Computed values

TiCu2Al [P4mm, #99] was studied in PBEsol, where its lowest optical-branch frequency at the BZ center (negative for an imaginary mode) equals 181.5 cm-1, its phonon-limited basal-plane resistivity at room temperature equals 24.05 μΩ cm, its phonon contribution to the c-axis resistivity at room temperature equals 22.62 μΩ cm, its EPC constant λ equals 0.428 and its 300 K electron mean free path equals 5.670 nm.

In the lab, unstrained BN (cubic (β), F-43m) shows a density of 3480 kg/m³. zinc-blende boron nitride (+3% biaxial strain parallel to (110)) was studied in PBEsol, where its volumetric mass density equals 3.329 g/cm3, its average nearest-neighbour interatomic distance equals 1.572 Å, its minimum first-shell coordination distance d_min of B equals 1.572 Å, its longest B bond length in the first coordination shell equals 1.609 Å and its (110) out-of-plane strain equals -0.600 %.

Experimentally, SnSe (Fm-3m) has a volume of 27.27 Å³/atom (diffraction). rock-salt SnSe [Fm-3m] was studied in LDA, where its mean atomic volume equals 25.6 Å^3/atom.

Within PBEsol, YP6 [Pm-3m, #221] (remark: doubtful) is found to have an average DOS within approximately ±0.2 eV of the Fermi level of 0.617 states/eV per atom.

Within PBEsol, BaCd [Pm-3m, #221] is found to have a bulk elastic modulus of 24 GPa.

Experimentally, BP (F-43m) has a Poisson's ratio of 0.19. Within rev-vdW-DF2, BP (boron phosphide) [P-6m2, #187] is found to have a single-crystal elastic constant C33 of 26.30 GPa, a single-crystal elastic constant C44 of 6.08 GPa and a νH of 0.228.

When Sc (α, hcp, P63/mmc) at ambient pressure is measured, the bulk modulus is 56.7 GPa (300 K). hcp Sc [P63/mmc] (at 2 GPa) was studied in PBEsol, where its bulk elastic modulus equals 64 GPa.

B20 cobalt monosilicide was studied in PET-OMAD-S (machine-learned potential), where its mean atomic volume equals 10.5 Å^3/atom.

Within PBEsol, SrB6 (strontium hexaboride) [Pm-3m, #221] (remark: without LO-TO splitting) is found to have a highest optical phonon frequency at Γ of 1239 cm-1.

Na2Te (sodium telluride) [Fm-3m, #225] was studied in PBEsol, where its directionally averaged hole effective mass (harmonic mean) equals 0.618 m_e, its VRH shear modulus G equals 11.32 GPa, its isotropic Young's modulus in the Voigt–Reuss–Hill (VRH) scheme equals 28.59 GPa, its single-crystal elastic constant C11 equals 34.20 GPa and its single-crystal elastic constant C12 equals 13.09 GPa.

AlBPSb [P3m1, #156] (+0.8% strain applied along the [0001] axis) was studied in PBEsol, where its mean atomic volume equals 19.4 Å^3/atom.

Within rigid-ion Morse (force field), ordered Mg0.5Zn0.5O [P-6m2, #187] (+2% strain applied along the [1-100] axis) is found to have a strain energy Es of 0.855 meV atom⁻¹ and a tension-positive uniaxial stress of 1.319 GPa.

Within PBEsol, ordered Sc0.5Al0.5N [P4/mmm, #123] (-1% strain applied along the [110] axis) is found to have a directionally averaged hole effective mass (harmonic mean) of 0.264 m_e, a VRH shear modulus G of 180.9 GPa, an isotropic Young's modulus in the Voigt–Reuss–Hill (VRH) scheme of 430.5 GPa, a strain energy Es of 1.224 meV atom⁻¹ and a tension-positive uniaxial stress of -3.868 GPa.

Experimentally, Zn (P63/mmc) has a = 2.665, c = 4.947 Å (hcp, 298 K) and a density of 7.14 g/cm³ (distorted hcp, 298 K). hexagonal close-packed zinc was studied in r2SCAN, where its a equals 2.622 Å, its unit cell dimension c equals 4.823 Å, its volumetric mass density equals 7.559 g/cm3, its average nearest-neighbour interatomic distance equals 2.622 Å and its average distance from Zn to its 12 nearest neighbors equals 2.735 Å.

Within PBEsol, Nb2W2C3 [I4/mmm, #139] is found to have an average DOS within approximately ±0.2 eV of the Fermi level of 0.505 states/eV per atom, a VRH shear modulus G of 174.6 GPa, an isotropic Young's modulus in the Voigt–Reuss–Hill (VRH) scheme of 440.1 GPa, a single-crystal elastic constant C11 of 692.4 GPa, a single-crystal elastic constant C12 of 131.6 GPa and a single-crystal elastic constant C13 of 130.1 GPa.

As measured, Ga0.5Al0.5N (alloy, P63mc) has an electron mobility of 74 cm²/(V s) (film, 4.4e+18 carriers per cm³, n-type, Si-In co-doped). As measured, Ga0.5Al0.5N (alloy, wurtzite, P63mc) has a hole mobility of 2.7 cm²/(V s) (film, 2.2e+17 carriers per cm³, p-type, Mg-doped, on AlN/sapphire template). Within PBEsol on HSE06 bands+SOC, CuAu-ordered Ga0.5Al0.5N (+1% biaxial strain parallel to (001)) is found to have a one-third of the trace of the electron mobility tensor at room temperature of 1050 cm2/V·s, a 300 K electron mobility averaged within the strain plane of 1129 cm2/V·s, an electron mobility perpendicular to the strained plane at room temperature of 890.6 cm2/V·s, a directionally averaged hole mobility at room temperature of 45.63 cm2/V·s, a mean mobility of holes parallel to the strained plane at room temperature of 46.94 cm2/V·s and a hole mobility perpendicular to the strained plane at room temperature of 43.02 cm2/V·s.